Calculated properties

crystal & space group & case & method & remark & result & measured \\
\hline
2H-WTe2 & P63/mmc & sheet, 4 layers & DFT-LDA & - & E_vac − E_VBM 4.78 eV & - \\
Cs3Y3N2 & P-62m & S(N), 1 of 6 replaced & GGA-PBE & - & density of states within about 0.4 eV of the Fermi energy 1.058 states/eV per atom & - \\
Se & P3121 & neutral O interstitial, 27-atom cell, from the pure elements & DFT-LDA & - & defect formation enthalpy ΔHf 0.02 eV & - \\
ordered MoSe1.5Te0.5 & Cm & atomically thin sheet, 1 layer thick & PBE+D3(BJ) & - & calculated lowest direct bandgap 1.387 eV & MoSe1.5Te0.5 (alloy, P63/mmc): optical gap = 1.42 eV (1 layer, photoluminescence peak) \\
ordered Hf0.25Zr0.5Ti0.25O2 & I-42m & V(Zr)[0], relative to the pure elements, supercell of 24 atoms & LAK & doubtful: it includes the strain energy of another functional's geometry & defect formation enthalpy ΔHf 17.54 eV & - \\
Sc2AlN3 & P-3m1 & (10-10) surface, 8.1 Å film & GGA-PBE & - & calculated lowest direct bandgap 0.827 eV & - \\
FeSb & P6_3/mmc & - & GGA-PBEsol & - & density of states within about 0.2 eV of the Fermi energy 0.883 states/eV per atom; ⟨vF⟩ 3.293 10⁵ m/s; spin polarization around the Fermi energy -38.08 %; maximum spin magnetic moment on a single atom 1.223 μB & - \\
ordered Hf0.5Ti0.5(100) & C2 & 10.5-Å-thick slab & PET-OMat-S (machine-learned potential) & - & surface energy 1.82 J/m² & - \\
GaSe & - & V(Ga)[0] in a sheet, calculated in a cell of 36 atoms & GGA-PBEsol & - & maximum spin magnetic moment on a single atom 0.017 μB & - \\
stage-1 LiC6 & - & V(Li)[0], Li-rich limit, 42-atom supercell & GGA-PBEsol & - & defect formation enthalpy ΔHf 0.28 eV & - \\
ordered Hf0.5Zr0.5SnS4 & C222 & - & MS2 & doubtful: it includes the strain energy of another functional's geometry & ΔE_mix vs. I-4m2 ZrSnS4 and I-4m2 HfSnS4 0.083 meV per atom & - \\
chalcopyrite AgGaSe2 & - & Cd(Ag), 25% Cd-doped & GGA-PBEsol & - & calculated ε(lowest unoccupied) − ε(highest occupied) 0.000 eV & - \\
BiSbSe3 & R3m & atomically thin sheet, 2-layer & PBEsol+D3(BJ) & - & calculated band gap 0.38 eV & - \\
ordered SnSSe0.5Te0.5 & P1 & Br(S) (site 4 of 4), 1 of 8 replaced & r2SCAN+D3(BJ) & - & density of states within about 0.4 eV of the Fermi energy 0.222 states/eV per atom & - \\
InP & - & (110) slab, ca. 8 Å thick, outermost phosphorus exchanged for antimony & HSE & - & calculated lowest direct bandgap 1.296 eV & - \\
Ag2CuSn(010) & P2_1/m & 9.1-Å-thick slab & GGA-PBEsol & - & surface energy 0.82 J/m² & - \\
Bi4Sb2Te9 & - & atomically thin sheet & GGA-PBEsol & - & a 4.304 Å; lattice parameter b 22.44 Å; nearest-neighbor distance averaged over all atoms 3.036 Å; out-of-plane distance between the outermost atoms 7.550 Å; average distance d_avg from Te to the 3 nearest atoms 3.077 Å & - \\
ordered RbBSe1.25S1.75 & P1 & - & DFT-LDA & - & formation energy from the elements -0.75 eV/atom & - \\
Ti2AlC MAX phase & P6_3/mmc & P(C), 1 of 8 replaced & rSCAN & - & density of states within about 0.4 eV of the Fermi energy 0.396 states/eV per atom & - \\
ordered LuTa0.5Nb0.5O4 & P2 & - & HSE & - & calculated band gap 5.09 eV & - \\
alpha-SnO & - & - & r2SCAN+rVV10 & doubtful: it includes the strain energy of another functional's geometry & formation energy from the elements -1.50 eV/atom & formation enthalpy = -280.7 kJ/mol (298 K) \\
Zn6SeTe5(100) & C2 & 19.1-Å-thick slab & r²SCAN & - & calculated band gap 2.00 eV & - \\
W & - & (110) film, about 11 Å thick, with Fe for the outermost W & GGA-PBE & - & density of states within about 0.2 eV of the Fermi energy 0.870 states/eV per atom; spin polarization around the Fermi energy -8.99 %; maximum spin magnetic moment on a single atom 2.514 μB & - \\
LiBSe2 & P3m1 & (11-20) surface, 5.3 Å film & DFT-LDA & - & electron affinity (EA) 4.25 eV & - \\
CaCd2Sb2(10-11) & P-3m1 & 7.1-Å-thick slab & HSE06@PBE & - & calculated lowest direct bandgap 1.408 eV & - \\
ordered In0.4Ga0.4Al0.2As(11-20) & R3m & 4.1-Å-thick slab & GGA-PBEsol & - & E_vac − E_VBM 5.28 eV & - \\
CuO(101) & P4_2/mmc & 7.6-Å-thick slab & r²SCAN & doubtful: it includes the strain energy of another functional's geometry & surface energy 0.82 J/m² & - \\
PtBi2 & I4/mmm & (100) surface, 10.2 Å film & WC & doubtful: it includes the strain energy of another functional's geometry & surface energy 0.55 J/m² & - \\
HfZrCN & R3m & P(C), 1 of 7 replaced & GGA-PBE & - & a 3.305 Å; c lattice constant 16.18 Å; ⟨d⟩ from the doped site to its 6 NNs 2.472 Å; atomic volume change ΔΩ/Ω0 3.086 % & - \\
cubic ZnSe & - & V(Se)[0], Zn-rich limit, 32-atom supercell & GGA-PBEsol & - & defect formation enthalpy ΔHf 2.26 eV & - \\
Y3In2Al3N8 & Cm & - & DFT-LDA & doubtful: it includes the strain energy of another functional's geometry & formation energy from the elements -1.19 eV/atom & - \\
AlInO3 & C2/m & - & SevenNet-l3i5 (machine-learned potential) & - & mean atomic volume 12.2 Å³/atom & - \\